DFT results

Au₂LiPS₄ (I222); r²SCAN+D4 (remark: without LO-TO splitting); highest phonon wavenumber at q = 0 (without LO–TO splitting): 536 cm^-1
AlAuLi₂P₂ (Ibam); r²SCAN+rVV10 (remark: without LO-TO splitting); highest phonon wavenumber at q = 0 (without LO–TO splitting): 419 cm^-1
La₂BaS₄ (I4̄2d); r²SCAN+rVV10 (remark: without LO-TO splitting); highest phonon wavenumber at q = 0 (without LO–TO splitting): 282 cm^-1
ZnLiNaO₂ (P3m1); r2SCAN (remark: without LO-TO splitting); highest phonon wavenumber at q = 0 (without LO–TO splitting): 550 cm^-1
TlSnF3 (P4/nmm); r²SCAN+rVV10 (remark: without LO-TO splitting); highest phonon wavenumber at q = 0 (without LO–TO splitting): 412 cm^-1
PbCsClF₂ (P4mm); r²SCAN+rVV10 (remark: without LO-TO splitting); highest phonon wavenumber at q = 0 (without LO–TO splitting): 153 cm^-1
LaRaLiCl₆ (P3); r²SCAN+rVV10 (remark: without LO-TO splitting); highest phonon wavenumber at q = 0 (without LO–TO splitting): 238 cm^-1
Rb₃CO₃F (R3̄c); r2SCAN (remark: without LO-TO splitting); highest phonon wavenumber at q = 0 (without LO–TO splitting): 1396 cm^-1
BiTeCl (P63mc); r²SCAN+D4 (remark: without LO-TO splitting); highest phonon wavenumber at q = 0 (without LO–TO splitting): 194 cm^-1
TiMgLa₂O₆ (P2₁/m); PBEsol (remark: without LO-TO splitting); highest phonon wavenumber at q = 0 (without LO–TO splitting): 708 cm^-1 [experiment: TiMgLa2O6 (P21/c): highest zone-centre phonon = 722.2 cm⁻¹ (powder, Raman)]
Ruddlesden-Popper SnBa₂O₄ (I4/mmm); r2SCAN (remark: without LO-TO splitting); highest phonon wavenumber at q = 0 (without LO–TO splitting): 604 cm^-1
LuBF₆ (P2₁/m); r2SCAN (remark: without LO-TO splitting); highest phonon wavenumber at q = 0 (without LO–TO splitting): 1102 cm^-1
ZnSe₂C₂N₂ (I4̄); r²SCAN+rVV10 (remark: without LO-TO splitting); highest phonon wavenumber at q = 0 (without LO–TO splitting): 2219 cm^-1
TiZrS₄ (P2/m); r2SCAN (remark: without LO-TO splitting); highest phonon wavenumber at q = 0 (without LO–TO splitting): 348 cm^-1
PaTlO₄ (P4̄m2); PBEsol (remark: without LO-TO splitting); highest phonon wavenumber at q = 0 (without LO–TO splitting): 548 cm^-1
Li2PbSnS4 (I-42m); r2SCAN (remark: without LO-TO splitting); highest phonon wavenumber at q = 0 (without LO–TO splitting): 369 cm^-1
Sc₂Sr₃O₅Cl₂ (I4/mmm); r2SCAN (remark: without LO-TO splitting); highest phonon wavenumber at q = 0 (without LO–TO splitting): 764 cm^-1
MoZrLi₂O₆ (R3); HSE06 (remark: without LO-TO splitting); highest phonon wavenumber at q = 0 (without LO–TO splitting): 903 cm^-1
LuCuSnS3 (Cmcm); r2SCAN (remark: without LO-TO splitting); highest phonon wavenumber at q = 0 (without LO–TO splitting): 298 cm^-1
VAlO₂F₄ (Pc); r²SCAN+rVV10 (remark: without LO-TO splitting); highest phonon wavenumber at q = 0 (without LO–TO splitting): 1009 cm^-1
Na4CaBi2 (R-3m); r²SCAN+rVV10 (remark: without LO-TO splitting); highest phonon wavenumber at q = 0 (without LO–TO splitting): 210 cm^-1
chernovite (YAsO₄); r2SCAN (remark: without LO-TO splitting); highest phonon wavenumber at q = 0 (without LO–TO splitting): 887 cm^-1 [experiment: highest zone-centre phonon = 888 cm⁻¹ (powder, Raman)]
LiF (I4₁md); r²SCAN+rVV10 (remark: without LO-TO splitting); highest phonon wavenumber at q = 0 (without LO–TO splitting): 672 cm^-1 [experiment: LiF (Fm-3m): highest zone-centre phonon = 305.2 cm⁻¹]
Al₂MgO₄ (R32); r2SCAN (remark: without LO-TO splitting); highest phonon wavenumber at q = 0 (without LO–TO splitting): 1030 cm^-1 [experiment: Al2MgO4 (cubic spinel, Fd-3m): highest zone-centre phonon = 768 cm⁻¹ (single crystal, confocal Raman)]